First-principles data

We ran DFT (r2SCAN) on CuMg2AsS in #156 and found that its formation energy per atom is -0.88 eV atom⁻¹.

We ran DFT (r2SCAN) on GaHgCa in #187 and found that its crystal density is 7.41 g/cm³, its ΔE vs. competing phases is 33 meV atom⁻¹, its atomization energy per atom is 2.34 eV atom⁻¹ and its N(EF) is 0.32 per eV per atom.

We ran DFT (r2SCAN) on B1 PbTe and found that its clamped-ion dielectric permittivity ε(∞) is 23.49. In experiments on PbTe (Fm-3m), the electronic permittivity is 32.8 (low temperature).

We ran DFT (r2SCAN) on Li2OsSi in R-3m and found that its calculated VBM–CBM gap is 0.00 eV.

We ran PBEsol, Reuss's bound at 300 K on OsZrSb in #216 and found that its PBEsol Reuss bulk modulus KR at room temperature is 156 GPa.

When CdNa2SiSe4 in #121 is calculated with r2SCAN+rVV10, the crystal density is 4.46 g/cm³, the ΔE vs. competing phases is 13 meV atom⁻¹ and the atomization energy per atom is 3.33 eV atom⁻¹.

When ZnMgO2 in #187 is calculated with hybrid DFT (HSE06), the calculated direct band gap is 3.81 eV, the crystal density is 4.52 g/cm³ and the ΔE vs. competing phases is 56 meV atom⁻¹. In experiments on ZnMgO2 (alloy, P63mc), the band gap is 4.5 eV (film).

We ran DFT-PBEsol on LaLi2Sb in #225 and found that its logarithmically averaged phonon energy ħω_log is 11.8 meV, its clean-limit London penetration depth is 45 nm, its clean-limit coherence length is 1327 nm and its λep⟨(ħω)²⟩ is 187 meV².